Simulation summary

Calculations on Cs$_2$S$_2$O$_6$ (space group #186) with GW (G0W0 from r2SCAN) yield a computed E$_g$ of 8.7 eV. Calculations on Cr$_3$V$_4$ (space group #8) with DFT (r2SCAN) yield a volume dependence of the magnetic moment, ∂ln m/∂ln V of 7.79 and a bulk modulus of elasticity of 124 GPa. Calculations on SnCo$_2$Y$_5$ (space group #140) with DFT (r2SCAN) yield a ⟨q$_{Bader}$⟩(Y) of 1.33 e, a ⟨q$_{Bader}$⟩(Co) of -2.06 e and a ⟨q$_{Bader}$⟩(Sn) of -2.52 e. Calculations on LaPtSn3 (space group P21/m) with DFT (r2SCAN) yield a σ$_{abs}$/V for a small spherical nanoparticle in water at λ = 400–700 nm of 12 μm²/μm³ and a σ$_{abs}$/V for a small spherical nanoparticle in water at λ = 700–1350 nm of 3.8 μm²/μm³. Calculations on Bi$_3$AsS$_6$ (space group #11) with r2SCAN+rVV10 yield a band-gap shift per unit pressure of 24.6 meV/GPa, a computed change in band gap per unit volumetric strain of -0.71 eV, a computed rate of change of the minimum vertical gap with the natural logarithm of volume of -0.12 eV and a bulk modulus of elasticity of 28.7 GPa. With DFT (r2SCAN), we obtain for AuAg$_4$Ba$_{10}$ (space group #166) a computed E$_g$ of 0.0 eV. Calculations on In$_4$Ni$_2$Dy$_5$ (space group #55) with DFT (r2SCAN) yield a modulus of elasticity in shear of 39.6 GPa, a Young's modulus of 101 GPa, a negative ratio of transverse to axial strain of 0.27, a calculated density of 9.11 g/cm³, a bulk modulus of elasticity of 72.8 GPa and a universal anisotropy index (5G_V/G$_R$ + K$_V$/K$_R$ − 6) of 0.48. With DFT (r2SCAN), we obtain for Mo$_2$Sc$_2$C$_3$ (space group #12) a colour parameter L* of 75, an a* (CIELAB colour) of -1, a CIE b* of 3 and a CIELAB chroma C* of 3. With r2SCAN+rVV10, we obtain for ScPdBaTe$_3$ (space group #11) a N_5d(E$_F$) of Ba in states/(eV·Ba atom) of 0.097, a N_4d(E$_F$) of Pd in states/(eV·Pd atom) of 0.64, a N_3d(E$_F$) of Sc in states/(eV·Sc atom) of 0.12, a N_5s(E$_F$) of Te in states/(eV·Te atom) of 0.005 and a N_5p(E$_F$) of Te in states/(eV·Te atom) of 0.31. With DFT (r2SCAN), we obtain for Ru$_2$Ni (space group #15) a N_3d(E$_F$) of Ni in states/(eV·Ni atom) of 1.13 and a N_4d(E$_F$) of Ru in states/(eV·Ru atom) of 0.86. With DFT (r2SCAN), we obtain for ZrPtSi2 (space group Cmcm) a density of states at the Fermi energy including spin-orbit interaction of 0.15 per eV per atom and an E$_{coh}$ (SOC) of 5.89 eV per atom. Calculations on PuSrKCl$_6$ (space group #163) with r2SCAN+U yield a V/N of 34 Å3/atom. With DFT (r2SCAN), we obtain for Nb$_2$CAs MAX phase a modulus of elasticity in shear of 130 GPa, a Young's modulus of 325 GPa, a negative ratio of transverse to axial strain of 0.25, a calculated density of 7.88 g/cm³, a bulk modulus of elasticity of 215 GPa and a universal anisotropy index (5G_V/G$_R$ + K$_V$/K$_R$ − 6) of 0.29. As measured, Nb2CAs (P63/mmc) has a density of 8.05 g/cm³ and a bulk modulus of 224 GPa (295 K, synchrotron X-ray diffraction in a diamond anvil cell to 41 GPa). Calculations on ZnCl2 (space group P42/nmc) with r2SCAN+rVV10 yield a ratio of bulk to shear moduli (K/G) of 1.97, a longitudinal speed of sound of 3.33 km/s, a v$_t$ of 1.83 km/s, an average elastic wave velocity v$_m$ of 2.04 km/s, a Debye temperature (Θ$_D$) of 212 K and a minimal lattice thermal conductivity (k$_{min}$) of 0.47 W m⁻¹ K⁻¹. With DFT (r2SCAN), we obtain for Ru$_4$ScGe$_3$ (space group #139) a plasma frequency ω$_p$ of 4.49 eV, a Fermi velocity v$_F$ (rms) of 7.20 ×10⁵ m/s, an electrical resistivity times electron MFP of 18.1 ×10⁻¹⁶ Ω m², a minimum plasma frequency of 4.01 eV, a largest principal plasma frequency of 4.72 eV and a product of bulk resistivity and mean free path (ρ$_{0λ}$) along the optimal axis of 16.4 ×10⁻¹⁶ Ω m². With DFT (r2SCAN), we obtain for CaMg4 (space group I4/m) an imaginary part of the dielectric constant due to interband transitions at 3 eV of 4.2 and an imaginary part of the dielectric constant due to interband transitions at 5 eV of 1.3. With DFT (r2SCAN), we obtain for CoPt4Cu2 (space group Cmmm) a calculated density of 16.6 g/cm³. With r2SCAN+U shifted to the HSE06 gap, we obtain for Cr$_2$O$_3$ (space group #148) a n(E ⊥ c) at 589 nm of 2.25 and a refractive index n$_c$ at 589 nm of 2.22. Measurements on Cr2O3 (hexagonal, R-3c) find a refractive index of 2.47 (at 589 nm, along c). Measurements on Cr2O3 (trigonal, R-3c) find a refractive index of 2.5 (in the basal plane). Calculations on Au$_2$AgMg$_3$ (space group #164) with DFT (r2SCAN) yield an average QTAIM atomic volume of Mg of 5.8 Å^3, an average QTAIM atomic volume of Ag of 25.5 Å^3 and an average QTAIM atomic volume of Au of 31.4 Å^3. Calculations on SrGaSi (space group Pmmm) with DFT (r2SCAN) yield a nearest-neighbour Si–Si distance of 2.35 Å, a shortest Ga–Si bond length of 2.42 Å and a shortest Sr–Ga bond length of 3.37 Å. With DFT (r2SCAN), we obtain for AlLuSi (space group #63) a wavelength of the reflectance dip of 540 nm and a dip reflectance of 52 %. Calculations on BaCd$_2$As$_2$O$_8$ (space group #148) with DFT (r2SCAN) yield an electron effective mass m* of 0.36 mₑ. Calculations on Zr$_4$CN$_3$ (space group #221) with DFT (r2SCAN) yield a real part of the dielectric constant at a wavelength of 633 nm of -9.2 and an absorptive part ε$_2$ of the complex permittivity for 633 nm light of 2.6. With r2SCAN+rVV10, we obtain for C$_{14}$H$_{20}$N$_4$S (space group #4) a ⟨q$_{Bader}$⟩(C) of 0.22 e, a ⟨q$_{Bader}$⟩(H) of 0.06 e, a ⟨q$_{Bader}$⟩(N) of -1.03 e and a ⟨q$_{Bader}$⟩(S) of -0.17 e.